ZrRu2Sn (P4/mmm, #123), neutral Zr-on-Ru antisite, supercell size: 32 atoms by r2SCAN+rVV10 (remark: doubtful: the moment doesn't fit the electron count, so bands are partly filled on this k-mesh) => M_tot per cell 1.037 Bohr magnetons, max. atomic spin moment ms 0.500 Bohr magnetons
NbTi2SnS8 (C2), sheet, 3 layers by r2SCAN+D3(BJ) => cleavage energy Ecl 0.39 J/m2
(100) Ge2Si2C surface (Imm2, #44), 5.4 Å thick layer by HSE (remark: doubtful: it includes the strain energy of another functional's geometry) => γ_surf 1.30 J/m2
MnFe5PtPd (Amm2, #38), substitutional Au on the Pd site, 1 out of 4 by r2SCAN+rVV10 (remark: doubtful: it includes the strain energy of another functional's geometry) => substitution energy 0.48 eV
MnMo11Ru4C8N8 (P3m1, #156) by HSE => average DOS within approximately ±0.4 eV of the Fermi level 0.385 states/eV per atom
In3GaP2As2 (Fmm2), Sn substituting for As, 1 in 8 by r²SCAN => a-axis length 8.337 angstrom, cell length b 8.324 angstrom, lattice constant c 11.96 angstrom, doped-site bond distance d_avg, averaged over the 4 nearest neighbours 2.715 angstrom, volume change per atom 1.494 %
Sc2Mn3Al (R-3m, #166), neutral Mn vacancy, supercell size: 24 atoms by GGA-PBEsol => average DOS within approximately ±0.4 eV of the Fermi level 1.062 states/eV per atom
LaPd2Ga2 (P4/nmm, #129) by WC => average DOS within approximately ±0.2 eV of the Fermi level 0.711 states/eV per atom
CrRu5Si4 (P4/mmm, #123), neutral Ru vacancy (site 3 of 3), supercell size: 40 atoms by r²SCAN (remark: not the ground state) => average DOS within approximately ±0.4 eV of the Fermi level 0.390 states/eV per atom, spin polarization near the Fermi level 46.06 %, M_tot per cell 10.53 Bohr magnetons, max. atomic spin moment ms 2.748 Bohr magnetons
SrScAgSe3 (Cmcm, #63) by r2SCAN+rVV10 => mh* (harmonic average over directions) 0.428 mₑ
TaNbMnB4 (Imm2), Sn substituting for Ta, 1 in 5 by PBEsol+DMFT => largest paramagnetic-state d-shell local moment at long times 1.950 Bohr magnetons, largest instantaneous d-electron local moment 2.560 Bohr magnetons
Na3Ba3PBi2 (P-62m, #189) by HISS => me* 0.17 mₑ
Hf2PSe (R3m, #160) by GGA-PBEsol => formation enthalpy -1.25 eV per atom
epsilon-InSe (P-6m2, #187), substitutional Cu on the In site (site 2 of 2), 1 out of 16 by DSH => calculated largest gap near EF 0.663 eV, calculated highest occupied to lowest unoccupied eigenvalue gap 0.589 eV [observed: undoped InSe (P-6m2): band gap = 1.31 eV (4 K, near-band-edge photoluminescence peak)]
Mn2Ge, (10-10) film, about 14 Å thick, with Ni for the outermost Mn by HSEsol => calculated energy gap 0.00 eV
(110) FeRhPdZn surface (F-43m, #216), 4.2 Å thick layer by PBEsol+SOC => calculated energy gap 0.00 eV
Mg7Sc7P2Se12 (R3, #146), dopants on nearby sites by r²SCAN => a-axis length 9.989 angstrom, lattice constant c 19.91 angstrom, d_min(P–P) 3.373 angstrom
D019 Ni3Sn by vdW-DF3-opt2 => average DOS within approximately ±0.4 eV of the Fermi level 0.838 states/eV per atom
IrZnGa4 (I4/mcm, #140), neutral Ga-on-Ir antisite, supercell size: 24 atoms by DFT-LDA => average DOS within approximately ±0.4 eV of the Fermi level 0.370 states/eV per atom
La3Cu2Zn (P4/mmm, #123) by GGA-PBEsol => average DOS within approximately ±0.2 eV of the Fermi level 1.071 states/eV per atom, Hill shear modulus 20.36 GPa, Young's modulus (Voigt–Reuss–Hill average) 54.62 GPa, c11 76.06 GPa, c12 49.50 GPa, c13 48.41 GPa
(101) Cs2TeI4 surface (I4/mmm, #139), 6.4 Å thick layer by HSE => calculated energy gap 2.66 eV
Pt3Ag5 (R-3m, #166), substitutional Au on the Ag site (site 1 of 3), 1 out of 20 by MS1 (remark: doubtful: it includes the strain energy of another functional's geometry) => substitution energy -0.05 eV
Ca3Mg2Ag (P4/mmm, #123) by HSE => average DOS within approximately ±0.4 eV of the Fermi level 0.644 states/eV per atom
BaRu2O6 (Pbam, #55) by PBEsol+DMFT => largest paramagnetic-state d-shell local moment at long times 0.522 Bohr magnetons, largest instantaneous d-electron local moment 1.763 Bohr magnetons, QP mass enhancement 1.467